Computed values

## RuSi₂ (space group I4/mmm)
r²SCAN results
magnetization M: 0.00 μB per atom

## ScRhSi (space group Pnma)
r²SCAN results
magnetization M: 0.00 μB per atom

## La2Cu9Ti8Ru4O36 (space group Immm), (001) surface, slab: large
RPBE results
adsorption energy of OOH calculated with the RPBE functional: 3.87 eV

## BaPdSe (space group Cmcm)
HSE06 results
calculated minimum vertical gap between the valence and conduction bands: 0.89 eV
calculated band gap with SOC: 0.87 eV

## Ba2ZrO3 (space group Immm)
r²SCAN results
rigidity modulus: 44 GPa
elastic modulus: 113 GPa

## Ni13Cu2Ge5 (space group P4/m)
r²SCAN results
incompressibility: 207 GPa

## Ca₂AgSi₃ (space group Fmmm)
r²SCAN results
rigidity modulus: 49 GPa
elastic modulus: 119 GPa

## CaCu₃Al₂ (space group P6/mmm)
r²SCAN results
crystal density: 4.92 g/cc
formation energy ΔEcp relative to the most competing phases: 6 meV/atom
cohesive energy Ec: 3.80 eV per atom
electronic DOS g(EF): 0.45 per eV per atom

## LaYTeO₆ (space group P2₁2₁2₁)
HSE06 results
calculated Eg: 4.95 eV

## Zn₅OS₄ (space group P1)
r²SCAN results
crystal density: 4.31 g/cc
formation energy ΔEcp relative to the most competing phases: 48 meV/atom
cohesive energy Ec: 3.27 eV per atom

## TiO(SO4) (space group P4/n)
r2SCAN+U results
average volume per atom: 11.3 A^3/atom
experiment: TiO(SO4) (Pnma): volume = 12.95 Å³/atom (298 K, diffraction)

## W₂Pd (space group C2/m), (001) surface
the study of adsorption in HSE06 (starting from r2SCAN's structures) results
Ead of H using HSE06: -0.22 eV